r²SCAN gives GeB3 [Imma] a Pugh's ratio B/G of 1.15, a longitudinal wave speed cL of 8.95 km s⁻¹, a vt of 5.68 km s⁻¹, a vm of 6.25 km s⁻¹, a T_Debye of 846 K and a minimum lattice thermal conductivity of 2.3 W/m-K.
r²SCAN predicts that half-Heusler TiPtSn [F-43m] has a Pugh's ratio B/G of 2.40, a longitudinal wave speed cL of 4.82 km s⁻¹, a vt of 2.50 km s⁻¹, a vm of 2.79 km s⁻¹, a T_Debye of 308 K and a minimum lattice thermal conductivity of 0.75 W/m-K.
r²SCAN predicts that La2Rh4CuP3 [P-4m2] (remark: metallic, and in good metals electrons carry most of the heat) has a Pugh's ratio B/G of 2.72, a longitudinal wave speed cL of 5.39 km s⁻¹, a vt of 2.68 km s⁻¹, a vm of 3.00 km s⁻¹, a T_Debye of 348 K and a minimum lattice thermal conductivity of 0.91 W/m-K.
r²SCAN predicts that Sc3PtSi3 [Pnma] (remark: metallic, and in good metals electrons carry most of the heat) has a Pugh's ratio B/G of 1.56, a longitudinal wave speed cL of 6.45 km s⁻¹, a vt of 3.79 km s⁻¹, a vm of 4.20 km s⁻¹, a T_Debye of 484 K and a minimum lattice thermal conductivity of 1.2 W/m-K.
r2SCAN+U predicts that CaYV2O6 [Pc] has a Pugh's ratio B/G of 1.92, a longitudinal wave speed cL of 8.08 km s⁻¹, a vt of 4.48 km s⁻¹, a vm of 4.99 km s⁻¹, a T_Debye of 668 K and a minimum lattice thermal conductivity of 1.9 W/m-K.
r²SCAN predicts that Sr3Al3TaSi2O14 [P321] has a Pugh's ratio B/G of 1.90, a longitudinal wave speed cL of 6.37 km s⁻¹, a vt of 3.55 km s⁻¹, a vm of 3.95 km s⁻¹, a T_Debye of 503 K and a minimum lattice thermal conductivity of 1.4 W/m-K.
r²SCAN predicts that Hf3FeAl3Si2 [P-62m] (remark: metallic, and in good metals electrons carry most of the heat) has a Pugh's ratio B/G of 1.59, a longitudinal wave speed cL of 5.53 km s⁻¹, a vt of 3.23 km s⁻¹, a vm of 3.59 km s⁻¹, a T_Debye of 423 K and a minimum lattice thermal conductivity of 1.0 W/m-K.
r²SCAN gives α-Mg2V2O7 a Pugh's ratio B/G of 1.80, a longitudinal wave speed cL of 7.24 km s⁻¹, a vt of 4.09 km s⁻¹, a vm of 4.55 km s⁻¹, a T_Debye of 596 K and a minimum lattice thermal conductivity of 1.7 W/m-K.
r²SCAN gives AgMnSe2 [R3m] (remark: metallic, and in good metals electrons carry most of the heat) a Pugh's ratio B/G of 5.22, a longitudinal wave speed cL of 3.60 km s⁻¹, a vt of 1.41 km s⁻¹, a vm of 1.59 km s⁻¹, a T_Debye of 170 K and a minimum lattice thermal conductivity of 0.46 W/m-K.
r²SCAN predicts that LaBe13 [Fm-3c] (remark: metallic, and in good metals electrons carry most of the heat) has a Pugh's ratio B/G of 0.90, a longitudinal wave speed cL of 9.39 km s⁻¹, a vt of 6.28 km s⁻¹, a vm of 6.86 km s⁻¹, a T_Debye of 946 K and a minimum lattice thermal conductivity of 2.6 W/m-K. When it is measured, the Debye temperature is 950 K (roughly, from the low-temperature heat capacity, on a single crystal).
r²SCAN predicts that Pr2ZrS5 [Pnma] has a Pugh's ratio B/G of 1.94, a longitudinal wave speed cL of 5.25 km s⁻¹, a vt of 2.90 km s⁻¹, a vm of 3.23 km s⁻¹, a T_Debye of 344 K and a minimum lattice thermal conductivity of 0.78 W/m-K.
r2SCAN+rVV10 predicts that Rb2KAlP2 [Ibam] has a Pugh's ratio B/G of 1.61, a longitudinal wave speed cL of 3.79 km s⁻¹, a vt of 2.21 km s⁻¹, a vm of 2.45 km s⁻¹, a T_Debye of 236 K and a minimum lattice thermal conductivity of 0.48 W/m-K.
r2SCAN+rVV10 gives C8H8Br4 [P21/c] a Pugh's ratio B/G of 1.60, a longitudinal wave speed cL of 2.91 km s⁻¹, a vt of 1.70 km s⁻¹, a vm of 1.89 km s⁻¹, a T_Debye of 239 K and a minimum lattice thermal conductivity of 0.64 W/m-K.
r2SCAN+U predicts that TbMn2O5 [Pbam] has a Pugh's ratio B/G of 1.96, a longitudinal wave speed cL of 6.75 km s⁻¹, a vt of 3.72 km s⁻¹, a vm of 4.14 km s⁻¹, a T_Debye of 554 K and a minimum lattice thermal conductivity of 1.6 W/m-K.
r²SCAN predicts that Rb8Ga5H15 [Fd-3] has a Pugh's ratio B/G of 1.42, a longitudinal wave speed cL of 2.89 km s⁻¹, a vt of 1.74 km s⁻¹, a vm of 1.92 km s⁻¹, a T_Debye of 209 K and a minimum lattice thermal conductivity of 0.47 W/m-K.
r²SCAN predicts that La2Ni3AgAs4 [P-4m2] (remark: metallic, and in good metals electrons carry most of the heat) has a Pugh's ratio B/G of 2.35, a longitudinal wave speed cL of 4.71 km s⁻¹, a vt of 2.46 km s⁻¹, a vm of 2.75 km s⁻¹, a T_Debye of 312 K and a minimum lattice thermal conductivity of 0.78 W/m-K.
r2SCAN+U gives MnP2O7 [P21/c] a Pugh's ratio B/G of 1.46, a longitudinal wave speed cL of 7.17 km s⁻¹, a vt of 4.29 km s⁻¹, a vm of 4.75 km s⁻¹, a T_Debye of 625 K and a minimum lattice thermal conductivity of 1.7 W/m-K.
r²SCAN predicts that La8Co4In [C2/m] (remark: metallic, and in good metals electrons carry most of the heat) has a Pugh's ratio B/G of 2.79, a longitudinal wave speed cL of 2.93 km s⁻¹, a vt of 1.44 km s⁻¹, a vm of 1.62 km s⁻¹, a T_Debye of 159 K and a minimum lattice thermal conductivity of 0.35 W/m-K.
r²SCAN predicts that LaNi2Ir [R-3m] (remark: metallic, and in good metals electrons carry most of the heat) has a Pugh's ratio B/G of 3.27, a longitudinal wave speed cL of 4.15 km s⁻¹, a vt of 1.93 km s⁻¹, a vm of 2.18 km s⁻¹, a T_Debye of 246 K and a minimum lattice thermal conductivity of 0.64 W/m-K.
r²SCAN predicts that ZnGa2Se2S2 [P1] has a Pugh's ratio B/G of 1.61, a longitudinal wave speed cL of 4.41 km s⁻¹, a vt of 2.57 km s⁻¹, a vm of 2.85 km s⁻¹, a T_Debye of 300 K and a minimum lattice thermal conductivity of 0.66 W/m-K.
r²SCAN gives Fe3GaB [C2/m] (remark: metallic, and in good metals electrons carry most of the heat) a Pugh's ratio B/G of 2.09, a longitudinal wave speed cL of 5.99 km s⁻¹, a vt of 3.24 km s⁻¹, a vm of 3.61 km s⁻¹, a T_Debye of 483 K and a minimum lattice thermal conductivity of 1.4 W/m-K.
r²SCAN gives Co4AsP3 [Pm] (remark: metallic, and in good metals electrons carry most of the heat) a Pugh's ratio B/G of 1.75, a longitudinal wave speed cL of 6.82 km s⁻¹, a vt of 3.89 km s⁻¹, a vm of 4.32 km s⁻¹, a T_Debye of 565 K and a minimum lattice thermal conductivity of 1.6 W/m-K.
r²SCAN predicts that RbF4 [P1] has a Pugh's ratio B/G of 2.67, a longitudinal wave speed cL of 2.73 km s⁻¹, a vt of 1.36 km s⁻¹, a vm of 1.53 km s⁻¹, a T_Debye of 174 K and a minimum lattice thermal conductivity of 0.44 W/m-K.
r²SCAN predicts that NaAmW2O8 [I-4] has a Pugh's ratio B/G of 2.31, a longitudinal wave speed cL of 3.93 km s⁻¹, a vt of 2.06 km s⁻¹, a vm of 2.30 km s⁻¹, a T_Debye of 290 K and a minimum lattice thermal conductivity of 0.80 W/m-K.
r²SCAN gives MgZn3O4 [Cm] a Pugh's ratio B/G of 3.25, a longitudinal wave speed cL of 6.35 km s⁻¹, a vt of 2.97 km s⁻¹, a vm of 3.34 km s⁻¹, a T_Debye of 437 K and a minimum lattice thermal conductivity of 1.3 W/m-K.
r²SCAN gives TmRh2Ge2 [I4/mmm] (remark: metallic, and in good metals electrons carry most of the heat) a Pugh's ratio B/G of 2.21, a longitudinal wave speed cL of 4.89 km s⁻¹, a vt of 2.60 km s⁻¹, a vm of 2.90 km s⁻¹, a T_Debye of 336 K and a minimum lattice thermal conductivity of 0.85 W/m-K.
r²SCAN gives Y2NiSi2 [C2/m] (remark: metallic, and in good metals electrons carry most of the heat) a Pugh's ratio B/G of 1.51, a longitudinal wave speed cL of 6.15 km s⁻¹, a vt of 3.65 km s⁻¹, a vm of 4.04 km s⁻¹, a T_Debye of 451 K and a minimum lattice thermal conductivity of 1.1 W/m-K.
r²SCAN predicts that Ca2NiIrZn [Imm2] (remark: metallic, and in good metals electrons carry most of the heat) has a Pugh's ratio B/G of 2.24, a longitudinal wave speed cL of 4.35 km s⁻¹, a vt of 2.30 km s⁻¹, a vm of 2.57 km s⁻¹, a T_Debye of 285 K and a minimum lattice thermal conductivity of 0.69 W/m-K.
r²SCAN predicts that Ca2PdScO6 [P21/c] has a Pugh's ratio B/G of 2.18, a longitudinal wave speed cL of 7.53 km s⁻¹, a vt of 4.02 km s⁻¹, a vm of 4.49 km s⁻¹, a T_Debye of 587 K and a minimum lattice thermal conductivity of 1.7 W/m-K.
r2SCAN+rVV10 gives UP2S7 [Fddd] a Pugh's ratio B/G of 1.60, a longitudinal wave speed cL of 3.12 km s⁻¹, a vt of 1.82 km s⁻¹, a vm of 2.02 km s⁻¹, a T_Debye of 204 K and a minimum lattice thermal conductivity of 0.43 W/m-K.
r²SCAN gives MgAu2F8 [P21/c] a Pugh's ratio B/G of 1.43, a longitudinal wave speed cL of 2.73 km s⁻¹, a vt of 1.64 km s⁻¹, a vm of 1.81 km s⁻¹, a T_Debye of 224 K and a minimum lattice thermal conductivity of 0.58 W/m-K.
r²SCAN predicts that garnet-type Na3Ga3Te2O12 has a Pugh's ratio B/G of 1.80, a longitudinal wave speed cL of 6.26 km s⁻¹, a vt of 3.53 km s⁻¹, a vm of 3.93 km s⁻¹, a T_Debye of 514 K and a minimum lattice thermal conductivity of 1.4 W/m-K.